DFT results

compound & space group & case & method & remark & result & experiment \\
\hline
hexagonal calcium & No. 194 & - & revTPSS & - & volume per atom 41.8 Å^3/atom & Ca (Fm-3m): volume = 43.93 Å³/atom (298 K, diffraction) \\
monoclinic TaSi₅C₂Ge₄ & No. 6 & - & PBEsol & doubtful & N(E) within ~0.4 eV of E_F 0.276 states/eV per atom & - \\
cubic Sn₃Bi₂ & No. 224 & uniaxially strained by +3% along [111] & PBE & doubtful: the k-mesh, or the interpolation on it, may be too coarse & N(E) within ~0.2 eV of E_F 0.369 states/eV per atom & - \\
orthorhombic K₂GeAs₂ & No. 72 & (001)-plane biaxial strain: +2% & MACE-MPA-0 (machine-learned potential) & - & volume per atom 32.4 Å^3/atom & unstrained K2GeAs2 (Ibam): volume = 30.58 Å³/atom (diffraction) \\
BaFeO3 & Pm-3m & on the lattice of SrFeO3 & LDA & - & N(E) within ~0.2 eV of E_F 0.234 states/eV per atom; spin polarisation of the electronic states near the Fermi level -27.05 %; largest atomic spin magnetic moment 2.469 μB & - \\
tetragonal titanium dioxide & No. 137 & - & PBE & - & minimum optical phonon frequency ω_min at the Γ point (imaginary modes negative) -49.72 1/cm; ⟨ε_∞⟩ 7.861; isotropically averaged refractive index n(λ → ∞) 2.804; n_e − n_o -0.479 & TiO2 (phase not stated): refractive index = 2.71 (polymorph); TiO2 (rutile, P42/mnm): electronic permittivity = 7.37 (weighted mean over directions), size of the birefringence = 0.275 (at 589 nm) \\
CoCuAl2 & P2/m & - & MACE-MPA-0 (machine-learned potential) & - & minimum optical phonon frequency ω_min at the Γ point (imaginary modes negative) 106.3 1/cm & - \\
Mg3ZnO4 & R-3m & +0.5% uniaxial strain along [0001] & rigid-ion Morse (force field) & - & volume per atom 9.4 Å^3/atom & - \\
hexagonal close-packed germanium & - & - & PBEsol & - & N(E) within ~0.2 eV of E_F 0.421 states/eV per atom & - \\
tetragonal RbKNb₂O₆ & No. 123 & - & PBEsol & without LO-TO splitting & highest optical phonon frequency at Γ 823 1/cm & - \\
MoReTe₄ & - & 2D form & PBEsol & doubtful: it includes the strain energy of another functional's geometry & formation energy 0.00 eV per atom & - \\
tetragonal CuAuRe₂O₈ & No. 82 & - & PBEsol & - & cell length a 5.565 Å; lattice parameter c 10.12 Å; calculated density 8.060 g cm⁻³; mean nearest-neighbor separation 1.825 Å & - \\
Hf2ZrS6 & C2/m & -3% biaxial strain in the (001) plane & PET-OMat-S+D3(BJ) (machine-learned potential) & - & strain energy 13.82 meV atom⁻¹; average in-plane normal stress (+ tensile, − compressive) -3.652 GPa & - \\
orthorhombic LiBiTeO₆ & No. 74 & - & rev-vdW-DF2 & - & computed smallest direct gap 0.473 eV & - \\
cupric oxide & - & 2D form & PBE & - & E_vac − E_F 4.98 eV & - \\
2H-copper indium oxide & - & - & PBE+D3 & - & volume per atom 14.1 Å^3/atom & CuInO2 (R-3m): volume = 13.60 Å³/atom (diffraction) \\